Task: estimate the DFT (PBEsol) result for NiCr2O4 (space group Fd-3m).
Answer: V/N 9.8 Å^3/atom
In the lab, it shows a volume of 10.24 Å³/atom (302 K, diffraction).